| Formula | Symmetry | Case | Method | Remark | Result | experimental value |
|---|---|---|---|---|---|---|
| Li3In | Fm-3m | - | PBE+D3 | - | bulk modulus 25 GPa | - |
| fluorite-type GeO2 | - | at 6 GPa | DFT-PBE | - | volume 9.4 Å³/atom | GeO2 (P42/mnm) at ambient pressure: volume 9.26 Å³/atom (diffraction) |
| NaFeMnO4 | Imma | - | DFT-PBEsol | - | net magnetic moment 0.27 μB/atom | - |
| NbMoSi4 | Cmme | - | optB88-vdW | - | density of states within about 0.4 eV of the Fermi level 0.295 states/eV per atom | - |
| sphalerite-type CdSe | - | - | DFT (r2SCAN) | - | Poisson's ratio (Hill average) 0.365; longitudinal speed of sound in a polycrystal 3.624 km/s; transverse speed of sound in a polycrystal 1.669 km/s; elastic Debye temperature 182.7 K | CdSe (P63mc): Poisson's ratio 0.37, longitudinal speed of sound 3.63 km/s, transverse speed of sound 1.54 km/s (single crystal, 300 K, piezoelectrically active shear mode), Debye temperature 180 K |
| GaNbO4 | Cmmm | - | mBJ | - | computed smallest direct gap 2.651 eV | - |
| MnCuPtGa | F-43m | - | DFT-PBE | - | net magnetic moment 0.96 μB/atom | - |
| AuAg2Cu2In7 | P2 | (001) in-plane biaxial strain of -2% | MACE-MPA-0 (machine-learned potential) | - | volume 20.8 Å³/atom | - |
| GeSe | - | nanosheet | revPBE | - | ionization energy 4.45 eV | - |
| Cs3KAg2As2 | Pm | - | DFT-PBE | without LO-TO splitting | highest zone-center phonon frequency 203 cm-1 | - |
| NaLiFe4O6 | P-3m1 | - | DFT-PBEsol | - | net magnetic moment 1.50 μB/atom | - |
| Pb2TiRuO6 | P4/mmm | - | DFT-PBE | - | density 8.751 g/cm³; mean distance to the nearest neighbour 2.135 Å; lattice constant a 3.955 Å; lattice constant c 7.997 Å; mean distance from the Pb site to its 12 nearest neighbours 2.807 Å | - |
| TiSiN2O | Cm | - | MACE-MPA-0 (machine-learned potential) | without LO-TO splitting | highest zone-center phonon frequency 915 cm-1 | - |
| Sn4Se5S3 | Cm | +1.5% [001] uniaxial strain | PBE+D3(BJ) | - | energy relative to the unstrained cell 0.429 meV/atom; uniaxial stress, positive in tension 0.367 GPa | - |
| TiTaSi4 | Amm2 | +0.5% uniaxial strain along [010] | MACE-MPA-0 (machine-learned potential) | - | energy relative to the unstrained cell 0.270 meV/atom; uniaxial stress, positive in tension 1.203 GPa | - |
| Sc2Ge2Te5 | P-3m1 | - | GLLB-SC | - | hole mass (harmonic mean over directions) 0.566 m_e | - |